Simulation summary

compound  space group  case  measured  theory  remark  result
wurtzite AlN  P63mc  Be on Al's site next to Ge on Al's site  -  HSE06  -  metastable (−1/−2) CTL above the VBM 4.67 eV; metastable (−1/−2) CTL below the CBM 0.93 eV
BaCa2Te3 (barium calcium telluride)  P-3m1, no. 164  (10-11) face, top layer a half-occupied layer of Te, then Ca, Te and Ba  -  r2SCAN+rVV10  -  outward shift δz of outer Te atoms with respect to mid-slab -0.07 Å
intermetallic NbRhPt4  Cmmm, no. 65  (110) face, top layer Rh, then Pt  -  r2SCAN  -  electron work function 4.83 eV
Sn0.619Mo0.381S2  P-3m1, no. 164  random alloy  -  r2SCAN+rVV10  -  mixing enthalpy 40.5 meV atom⁻¹; solid-solution interaction parameter W 0.516 eV per shared site; spin magnetisation per atom 0.10 μ_B/atom; D_calc 4.42 g/cm^3; volume expansion relative to Vegard's rule 3.8 %
PdSe  P42/mbc  Mn on Pd's site, site 8h at 0.23 0.36 0  -  r2SCAN with HSE06 band edges  further charges may be stable  unpaired electron count at charge +1 4
c-In2O3  -  (C_O + Ge_In) complex  -  HSE06  shallow levels aren't counted  lowest stable charge state 3 e
ZnC4N2S4O8F12  P21/c, no. 14  (100) face, top layer F, then F  -  r2SCAN+rVV10  -  surface energy per unit area 0.10 J/m2
RhGa0.5Mg0.5  Pm-3m, no. 221  random alloy  -  r2SCAN  -  mixing enthalpy -118.1 meV atom⁻¹; solid-solution interaction parameter W -0.945 eV per shared site; D_calc 8.91 g/cm^3; volume expansion relative to Vegard's rule -1.2 %
alpha-quartz SiO2  -  (Al_Si + Mg_Si) complex  -  PBE0  -  (−1/−2) CTL above the VBM 3.75 eV
A-type Y2O3  -  -  Y2O3 (Ia-3): volume 14.90 Å³/atom (295 K, diffraction)  r2SCAN  -  V/N 13.5 Å3/atom
Y3AgO6  P-1  (1-10) surface, ending in O over O and O, from the bulk band edges  -  r2SCAN  -  E_vac − E_VBM 6.46 eV
zinc blende Ge0.5Si0.5  -  Na_Si center  -  r2SCAN with HSE06 band edges  -  unpaired electron count at charge +1 0.00; unpaired electron count at charge 0 1; unpaired electron count at charge -1 0.00; unpaired electron count at charge -2 1
ordered SiSe1.5S0.5  Cm, no. 8  Al_Si center  -  DD-RSH-CAM  further charges may be stable  (0/−1) CTL above the VBM 0.96 eV; (0/−1) CTL below the CBM 2.71 eV
Rb4Fe2O5 (rubidium iron oxide)  C2/c, no. 15  (10-1) face, top layer Rb, then a half-occupied layer of O and Rb2Fe2O3  -  r2SCAN+U  -  magnetic moment within the atomic spheres of the uppermost Fe atoms 3.61 Bohr magnetons
Y3Ga5O12  Ia-3d  Mg on Ga's site, site 16a at 0 0 0  -  HSE06  further charges may be stable  (0/−1) CTL above the VBM 0.70 eV; (0/−1) CTL below the CBM 4.65 eV
Ag2SnTe3 (silver tin telluride)  Cmc21, no. 36  (100) face, top layer AgTe, then SnTe  -  r2SCAN+rVV10  -  surface energy per unit area 0.27 J/m2
Sr2As (strontium arsenide)  I4/mmm, no. 139  (001) face, top layer Sr, then As  -  r2SCAN+rVV10  -  electron work function 1.72 eV
Rb3Sb2Br9  P-3m1, no. 164  (10-12) face, top layer a half-occupied layer of Br, then Sb  -  r2SCAN+rVV10  -  mean of the two principal surface stresses (tension positive) 0.0 N/m
intermetallic HfNiZn5  P4/mmm, no. 123  (100) face, top layer HfNiZn2, then 3 Zn and, on the other side, top layer 3 Zn, then HfNiZn2  -  r2SCAN  -  averaged surface energy E_surf 1.58 J/m2; isotropic part of the mean tensile surface stress 0.4 N/m
Bi6WO12 (bismuth tungsten oxide)  R-3, no. 148  Va_O center, Wyckoff site 18f, x = 0.04, y = 0.2, z = 0.39  -  r2SCAN+rVV10 with HSE06 band edges  further charges may be stable  (+2/0) CTL above the VBM 2.05 eV; (+2/0) CTL below the CBM 1.28 eV
W3MoS8  P-6m2  W vacancy, site 1a at 0 0 0  -  r2SCAN+rVV10 with HSE06 band edges  -  0–0 transition energy for electron capture starting from charge state 0 0.95 eV; reorganisation energy λ for electron capture by a centre of charge 0 0.06 eV; emission peak energy for radiative electron capture in charge state 0 0.89 eV; 300 K emission peak width (FWHM) for capture of a CBM electron by the 0 charge state 0.13 eV
MnSnSb2O8  Cmmm, no. 65  (001) face, top layer MnO2, then SbO2 and, on the other side, top layer SbO2, then SnO2  -  r2SCAN  -  averaged surface energy E_surf 1.46 J/m2; isotropic part of the mean tensile surface stress 2.4 N/m
N-Nb2O5  -  (30-1) face, top layer O, then NbO2  -  r2SCAN  -  surface energy per unit area 0.94 J/m2
alpha-GaAsO4  -  Va_O[0] center, O-rich growth conditions, 6c site at fractional coordinates (0.1, 0.7, 0.79)  -  r2SCAN  -  formation energy before relaxation 3.69 eV; variation of the total magnetic moment 0.0 Bohr magnetons